Computed values

Ga32As8P23N (P-42m); r2SCANh; calculated bandgap energy 1.61 eV
monoclinic Na11LiNb4O15(O2) (No. 8); HSE06; calculated bandgap energy 5.03 eV
Cs2GaTaSe3S2 (C2); DD-r2SCANH with spin-orbit coupling; calculated bandgap energy 1.81 eV
tetragonal Ra2CaH2O2 (No. 139); HSE06; calculated bandgap energy 4.10 eV
orthorhombic Pd3SnGe2 (No. 62); r²SCAN; calculated bandgap energy 0.00 eV
orthorhombic RbY2CuS4 (No. 63); HSE06; calculated bandgap energy 1.98 eV
tetragonal PtZn3 (No. 139); r²SCAN; calculated bandgap energy 0.00 eV
rhombohedral DyPaO4 (No. 166); HSE06 (remark: 4f levels left out); calculated bandgap energy 4.96 eV
cubic NiFeZr8Ru7Te8 (No. 216); HSE06; calculated bandgap energy 1.04 eV
tetragonal La11Se8S8 (No. 81); r²SCAN; calculated bandgap energy 0.00 eV
Tl4Ti3O8 (P-3m1); HSE06; calculated bandgap energy 2.77 eV
orthorhombic ordered Mg0.25Cd0.5Zn0.25O (No. 74); r2SCANh; calculated bandgap energy 1.82 eV
tetragonal ordered Ge0.75Si0.25 (No. 115); HSE06; calculated bandgap energy 0.95 eV
trigonal KGd3S4F2 (No. 164); HSE06; calculated bandgap energy 3.00 eV
BaPd(TeO3)2 (C2/m); r2SCANh; calculated bandgap energy 2.92 eV
rhombohedral GaSiTe (No. 166); HSE06; calculated bandgap energy 1.28 eV
tetragonal Ca3CdO4 (No. 139); HSE06; calculated bandgap energy 3.25 eV
rhombohedral MgGe(BO3)2 (No. 148); HSE06; calculated bandgap energy 6.60 eV
triclinic AgCd4Al(BF4)4F10 (No. 2); HSE06; calculated bandgap energy 3.48 eV
Hg2ZnS3 (Cmc21); HSE06 with spin-orbit coupling; calculated bandgap energy 1.25 eV
orthorhombic AuInO2 (No. 63); HSE06; calculated bandgap energy 0.92 eV
chalcopyrite MgSiAs2; HSE06; calculated bandgap energy 1.80 eV [experiment: optical gap = 1.83 eV (at an unstated temperature)]
trigonal Mg2ZrN2 (No. 164); HSE06; calculated bandgap energy 0.00 eV
monoclinic HgVO2(PO4) (No. 14); HSE06; calculated bandgap energy 4.85 eV